| crystal | space group | case | method | mean atomic volume [Å³/atom] | observed |
|---|---|---|---|---|---|
| tetragonal Ge1 O2 | No. 141 | - | rigid-ion Morse (force field) | 10 | Ge1 O2 (P42/mnm): volume 9.21 Å³/atom (diffraction) |
| orthorhombic Mo1 Sn1 Ti2 | No. 40 | - | r2SCAN | 17 | - |
| Ta6NiPt3 | Amm2 | +0.75% biaxial strain in the (100) plane | PBEsol | 16 | - |
| orthorhombic Br3 F1 | No. 36 | - | LDA | 24 | - |
| Pd2GeSi | Fm-3m | - | r2SCAN | 15 | - |
| Li2PtSn | F-43m | - | r2SCAN+SOC | 16 | - |
| monoclinic Cu1 Ga1 Hg2 Te4 | No. 8 | - | HSE06 | 31 | - |
| rhombohedral La2 Rh3 Zn1 | No. 166 | - | r2SCAN+SOC | 19 | - |
| tetragonal Cd1 Pb4 S5 | No. 87 | - | TM | 25 | - |
| GeSb2Se4 | R-3m | -0.75% uniaxial strain along [0001] | LDA | 24 | - |
| rocksalt InN | No. 225 | +1.5% strain applied along the [110] axis | r2SCAN+SOC | 13 | unstrained InN (P63mc): volume 15.39 Å³/atom (diffraction) |
| chalcopyrite AgAlTe2 | - | ε_biax = -1.6% in the (110) plane | AM05 | 30 | unstrained AgAlTe2 (I-42d): volume 29.31 Å³/atom (diffraction) |
| rhombohedral C4 Si3 Ti1 | No. 160 | - | vdW-DF-cx | 11 | - |
| SnSeTe | P-3m1 | - | rVV10 | 29 | - |
| rhombohedral C1 I1 N1 | No. 160 | at p = 1 GPa | r2SCAN+D3(BJ) | 23 | - |
| tetragonal Cu1 Mo1 Zn1 | No. 99 | - | r2SCAN | 14 | - |
| Sr2LaTaO6 | R-3 | - | r2SCAN | 15 | - |
| Ru3Cu2Ag | P3m1 | - | r2SCAN+rVV10 | 14 | - |
| cubic Ni1 Si1 Ta1 | No. 216 | - | HSE12s | 15 | - |
| Si2GeSn | R3m | +1.6% biaxial strain in the (0001) plane | r2SCAN-L | 25 | - |
| rhombohedral Cd1 Pb4 S1 Te4 | No. 166 | ε_biax = -0.8% in the (0001) plane | r2SCAN | 31 | - |
| monoclinic Br1 H1 O1 Rb2 | No. 11 | - | r2SCAN | 26 | - |
| tetragonal As3 Cs2 K2 Mg4 Sb1 | No. 107 | ε_biax = -0.75% in the (001) plane | optB88-vdW | 30 | - |
| trigonal F6 Li1 Na1 Ti1 | No. 149 | - | WC | 12 | - |